r²SCAN gives W3Ge2Si4 in C2/m (remark: doubtful) a mean density of states in a window of roughly ±0.2 eV centred on E_F of 0.092 states/eV per atom. PBE predicts that MgZn5O6 in P3m1, No. 156 has a cell volume per atom of 12 Å³ per atom. optB88-vdW predicts that NaNb4O5F in P4/mmm, No. 123 (-2% equibiaxial strain in (001)) has a cell volume per atom of 13 Å³ per atom. PBEsol predicts that ordered Zn0.5Cd0.5SiO3 in Cm, No. 8 (+0.75% equibiaxial strain in (010)) has an elastic strain energy of 1.174 meV per atom and an average in-plane normal stress (+ tensile, − compressive) of 2.913 GPa. PBE gives Sr2HfNbO6 in P4/mmm, No. 123 a mean density of states in a window of roughly ±0.2 eV centred on E_F of 0.277 states/eV per atom. PBE+D4 predicts that Li3Mg3Ag2 in Amm2, No. 38 has a calculated energy gap of 0.0 eV. SevenNet-l3i5 (machine-learned potential) gives ordered Cd0.5Zn0.5GeO3 in R3, No. 146 (remark: without LO-TO splitting) a highest-frequency Γ mode without LO–TO splitting of 648 1/cm. PBE+D3(BJ) predicts that CuScO2 in P4/mmm, No. 123 has a cell volume per atom of 10 Å³ per atom. Experiment gives CuScO2 (P63/mmc) a volume of 12.79 Å³/atom (300 K, diffraction). PBE predicts that a nanosheet of TiZr2S6 (in-plane uniaxial ε = -2.4%, ⊥ shortest lattice translation) has an E_vac − E_CBM of 5.5 eV. PBE gives NaAuCl2 in P3m1 an electron effective mass of 0.14 m_0. PBE gives ScAlO3 in R-3, No. 148 an electron effective mass of 2.55 m_0. SevenNet-0+D3(BJ) (machine-learned potential) predicts that anatase TiO2 in I41/amd has a frequency of the lowest Γ-point optical mode (negative values denote imaginary frequencies) of 95.18 1/cm.